{"formula": "Hg3Sb2", "sg": "Pn-3m", "xc": "GGA-PBEsol", "remark": "doubtful", "density of states within about 0.2 eV of the Fermi energy [states/eV per atom]": 0.448}
{"formula": "Al₃PAs₂", "sg": "P6₃mc, hexagonal", "xc": "GGA-PBEsol", "theoretical Eg^dir [eV]": 1.762}
{"formula": "W₂CsN₆", "sg": "Fd3̄m, cubic", "xc": "GGA-PBE", "unit cell dimension a [angstrom]": 10.75, "density ρ [g/cm^3]": 6.258, "mean nearest-neighbour distance [angstrom]": 2.148, "shortest bond length from W to its first coordination sphere [angstrom]": 1.985, "d_max from W to its first coordination shell [angstrom]": 1.985}
{"formula": "Co₂LiO₄", "sg": "Imma, orthorhombic", "xc": "GGA-PBEsol", "net magnetization [μB per atom]": 0.00}
{"formula": "Na₃AsS₄", "sg": "P4̄2₁c, tetragonal", "case": "+1.2% biaxial strain in the (100) plane", "xc": "GGA-PBE", "atomic volume [Å3/atom]": 23.1}
{"formula": "TiSnS3Se", "sg": "P3m1", "xc": "PBE+D3(BJ)", "density ρ [g/cm^3]": 4.559, "mean nearest-neighbour distance [angstrom]": 2.546, "unit cell dimension a [angstrom]": 3.501, "cell parameter along the c axis [angstrom]": 11.73, "average distance from the Ti site to its 6 nearest neighbors [angstrom]": 2.527}
{"formula": "MoVS₅", "sg": "I4mm, tetragonal", "case": "at 4 GPa", "xc": "PET-OMAD-S (machine-learned potential)", "atomic volume [Å3/atom]": 26.7}
{"formula": "HgRbF₃", "sg": "Pm3̄m, cubic", "case": "+1% biaxial strain in the (001) plane", "xc": "HSE06@PBE", "theoretical energy band gap [eV]": 2.46}
{"formula": "ordered Ga₀.₅Al₁.₅O₃", "sg": "R3, rhombohedral", "case": "+1.2% biaxial strain in the (0001) plane", "xc": "GGA-PBE", "reciprocal of the direction-averaged inverse hole effective mass [m_0]": 1.884, "strain-induced change in total energy [meV/atom]": 3.879, "avg. in-plane stress (+ = tension) [GPa]": 5.971}
{"formula": "ZrSnSe4", "sg": "P2/m", "xc": "LDA", "atomic volume [Å3/atom]": 24.2}
{"formula": "PtCuAl4", "sg": "Cmmm", "case": "at 12 GPa", "xc": "PET-MAD-S 1.6 (machine-learned potential)", "atomic volume [Å3/atom]": 15.3}
{"formula": "Si", "sg": "C2/m, monoclinic", "case": "+3.6% uniaxial strain along [100], other dimensions held", "xc": "Tersoff (force field)", "remark": "without LO-TO splitting", "maximum zone-center phonon frequency (no LO-TO splitting) [1/cm]": 592, "expt.": "unstrained Si (diamond cubic, Fd-3m): highest zone-centre phonon 520 cm⁻¹ (single crystal, micro-Raman)"}
{"formula": "ordered Sn₁.₅Ge₀.₅C", "sg": "P3m1, trigonal", "xc": "rev-vdW-DF2", "density ρ [g/cm^3]": 6.228, "mean nearest-neighbour distance [angstrom]": 2.278, "unit cell dimension a [angstrom]": 3.795, "cell parameter along the c axis [angstrom]": 19.36, "average Sn-site bond length (first coordination sphere) [angstrom]": 2.269}
{"formula": "MoSeTe", "sg": "P-3m1", "xc": "HSE", "theoretical Eg^dir [eV]": 1.659}
{"formula": "MnP-type NiSi", "sg": "Pnma", "case": "-0.5% uniaxial strain along [010]", "xc": "GGA-PBEsol", "d_max from Ni to its first coordination shell [angstrom]": 2.668, "strain averaged over the two transverse directions [%]": 0.217}
{"formula": "AlGaBAs₃", "sg": "P3m1, trigonal", "xc": "PET-MAD-S 1.6 (machine-learned potential)", "remark": "without LO-TO splitting", "maximum zone-center phonon frequency (no LO-TO splitting) [1/cm]": 620}